First-principles data

MACE-MPA-0 (machine-learned potential) predicts that Pb2Sn2SeTe3 (space group P4/mmm) has a polycrystalline shear modulus in the Voigt-Reuss-Hill approximation of 20.16 GPa, an aggregate Young's modulus Y (VRH) of 51.57 GPa, an elastic modulus C11 of 64.37 GPa, an elastic modulus C12 of 38.91 GPa, an elastic modulus C13 of 11.55 GPa and an elastic modulus C33 of 97.24 GPa.
PBE gives FeMo₇ (space group Im-3m) a density of states within about 0.2 eV of the Fermi energy of 0.686 states/eV per atom, a spin polarisation of the electronic states near the Fermi level of 13.88 % and a highest spin moment of any atom of 2.142 μ_B.
r²SCAN gives GeSi₅N₈ (space group Pm) (ε_biax = +1% in the (001) plane) an atomic volume of 11 A^3/atom.
HSE06 gives HfSn₃O₈ (space group P-42m) a calculated minimum direct band gap of 3.294 eV.
WC predicts that ZrGeO4 (space group Cmmm) has a hole effective mass (harmonic mean over directions) of 1.687 m_0.
LAK gives GdN (space group Fm-3m) a density of states within about 0.2 eV of the Fermi energy of 0.026 states/eV per atom, a spin polarisation of the electronic states near the Fermi level of 100 % and a highest spin moment of any atom of 6.747 μ_B. Measurements on GdN (Fm-3m) find an ordered moment of 7 μB (film, 79.4 nm, for Gd, SQUID saturation magnetisation).
vdW-DF-cx gives Ti₂SiGe (space group C2/m) (ε_biax = -3.6% in the (001) plane) a calculated bandgap energy of 0.0 eV.
PBEsol predicts that w-boron nitride (ε_biax = +1% in the (11-20) plane) has a static ε_r of 7. In the lab, unstrained BN (phase not stated) shows a static permittivity of 7.1 (298 K, from infrared measurement).
PW91 gives a 2D sheet of HfSe₂ (hafnium diselenide) an E_vac − E_VBM of 5.6 eV.
PET-OMat-S (machine-learned potential) predicts that PdNiGe₂ (space group P2₁/m) has an atomic volume of 15 A^3/atom.
AM05 gives ReO3-type tungsten trioxide (ε_biax = +1% in the (001) plane) (remark: without LO-TO splitting) a highest optical phonon frequency at Γ of 570 cm-1.
PBE gives Ga₆As₂PSb₃ (space group P31m) an atomic volume of 26 A^3/atom.
PBE gives MgCdTe2 (space group P3m1) (+3% shear strain between [1-100] and [0001]) a hole effective mass (harmonic mean over directions) of 0.297 m_0, a total energy per atom referenced to zero strain of 1.050 meV atom⁻¹ and a shear stress of 0.316 GPa.
PET-MAD-S 1.6 (machine-learned potential) predicts that NaAgBr₂ (space group P4/mmm) (remark: without LO-TO splitting) has a highest optical phonon frequency at Γ of 176 cm-1.
PBEsol predicts that K₂TaNbO₆ (space group Pm) (ε_biax = -1.5% in the (001) plane) has an atomic volume of 13 A^3/atom.
SevenNet-l3i5 (machine-learned potential) predicts that MgSnNb2O8 (space group Amm2) (remark: without LO-TO splitting) has a highest optical phonon frequency at Γ of 840 cm-1.
LDA predicts that WMoN₂ (space group P3m1) (remark: doubtful: it includes the strain energy of another functional's geometry) has a formation energy per atom of -0.7 eV/atom.
PBE gives GaAlSb₂ (space group R3m) a polycrystalline shear modulus in the Voigt-Reuss-Hill approximation of 28.98 GPa, an aggregate Young's modulus Y (VRH) of 72.06 GPa, an elastic modulus C11 of 90.14 GPa, an elastic modulus C12 of 27.69 GPa and an elastic modulus C13 of 22.48 GPa.
PBE predicts that In₅PAsSb₃ (space group R3m) (remark: doubtful: it includes the strain energy of another functional's geometry) has a formation energy per atom of -0.1 eV/atom.
PBEsol predicts that Zn₄Se₃Te (space group P3m1) has a Debye temperature from elastic wave velocities of 255.2 K.
EAM (force field) gives FeAl (iron monoaluminide) (space group Pm-3m) (ε_biax = +0.8% in the (001) plane) (remark: without LO-TO splitting) a highest optical phonon frequency at Γ of 264 cm-1.
PBE+D3(BJ) gives BiSb3Te6 (space group R3m) (-0.5% biaxial strain in the (0001) plane) an out-of-plane strain ε_⊥ for the (0001) orientation of 0.542 %.
PBE predicts that Zr₆TiTe₂ (space group P-62m) has a formation energy per atom of -0.4 eV/atom.
LDA gives Sr2CuO2I2 (space group I4/mmm) (-1.6% uniaxial strain along [110]) a calculated bandgap energy of 0.0 eV.